Simulation summary

r2SCAN+U predicts that KNaNiO3 (C2/c, No. 15) (spin polarization neglected) has a theoretical direct band gap of 0.59 eV. DFT-r2SCAN gives YMg2Pt (Fm-3m, No. 225) a spectral width of the hyperbolic region of 0.00 eV, a C* (CIE L*C*h) of 6, a L* colour parameter of 76, a CIELAB a* of 6, a colour coordinate b* of -2 and a minimum principal-axis plasma energy ħω_p,min of 4.33 eV. r2SCAN+rVV10 predicts that C54 NbSi2 (Fddd) has a solar-weighted absorptance of a planar surface of 50 %, a Q_LSP (−ε′/ε″) at 1550 nm of 0.00, a reflectance R at λ = 1550 nm of 50 % and a reflectance difference between polarizations at 1550 nm of 21 points. r2SCAN+rVV10 predicts that SiBr2Cl4 (P1) (no spin) has a heat of formation of -1.04 eV per atom. DFT-r2SCAN gives LiBH4 (Cc) a total (electronic + ionic) dielectric constant of 8.4. DFT-r2SCAN gives Cs2PdCl4F (Cmmm) a D_calc of 3.54 g cm⁻³, an E_hull (compound itself excluded from the hull) of 20 meV atom⁻¹ and a cohesive energy of 3.14 eV per atom. perturbation theory (r2SCAN) predicts that antifluorite Li2S has an optical dielectric constant (AMSET input) of 3.6. DFT-r2SCAN gives SrPrCrO4 (I4mm, No. 107) (remark: 4f moments left out) a net magnetic moment μ of 0.00 Bohr magnetons per atom. DFT-HSE06 gives PbLaO2I (Cmcm, No. 63) a theoretical band gap of 3.74 eV. r2SCAN+rVV10 gives TlLuS2 (R-3m) a min. optical phonon freq. of 44 cm⁻¹ and a highest vibrational frequency of 295 cm⁻¹. r2SCAN, from the optical spectrum predicts that BaNiIn2 (Cmcm, No. 63) has a Drude plasma frequency of 3.15 eV. r2SCAN+rVV10 predicts that Sr2NI (R-3m, No. 166) has an electron effective mass m* of 0.51 m₀. DFT-HSE06 gives Rb3Cu3Sb2 (R-3m, No. 166) (spin polarization neglected) an atomic volume of 32.2 A^3/atom. DFT-r2SCAN gives NiCu6H2 (R-3m, No. 166) a D_calc of 8.71 g cm⁻³, an E_hull (compound itself excluded from the hull) of 30 meV atom⁻¹, a cohesive energy of 3.61 eV per atom and a DOS at the Fermi level of 0.26 per eV per atom. r2SCAN+rVV10 predicts that LiSrBi2Br (Pmmn, No. 59) has a heat of formation of -1.09 eV per atom. a fit to the RPA's screening (on r2SCAN's bands) gives ordered Mg0.5Hg0.5Se (P-4m2, No. 115) a range-separation parameter μ of 1.15 Å⁻¹. r2SCAN+rVV10, for one domain at 0 K gives K2TiOF4 (P4mm, No. 99) a magnitude of the longitudinal piezoelectric coefficient d33 along c of 23.3 pC/N. DFT-r2SCAN gives L21 HoAg2In an atomic volume of 20.7 A^3/atom. In experiments on it, the volume is 20.47 Å³/atom (diffraction). DFT-r2SCAN gives Hg2AuTaF6 (P-31m, No. 162) an energy width ΔE of the transparent range above the lowest plasmon resonance of 0.00 eV, a spectral width of the hyperbolic region of 2.64 eV, a C* (CIE L*C*h) of 16, a L* colour parameter of 82, a CIELAB a* of -1 and a colour coordinate b* of 16. PBEsol, for the best-conducting or the mean polarisation predicts that Mg3Pd4Sb4 (P-43m, No. 215) (wavelength: 633, thickness: 10) has a lowest plasmon energy ħω_p (highest-conductivity or averaged polarization) of 2.33 eV. DFT-r2SCAN predicts that NaYS2 (R-3m, No. 166) has a heat of formation of -2.15 eV per atom. DFT-r2SCAN predicts that CuAsO3 (R3c, No. 161) (spin polarization neglected) has a D_calc of 5.65 g cm⁻³, a cohesive energy of 3.89 eV per atom and a DOS at the Fermi level of 0.187 per eV per atom. r2SCAN+rVV10 predicts that Ta3Si2N6 (P-3m1, No. 164) has an atomic volume of 10.5 A^3/atom. r2SCAN+U gives NiCoF4 (Cmmm) a net magnetic moment μ of 0.17 Bohr magnetons per atom.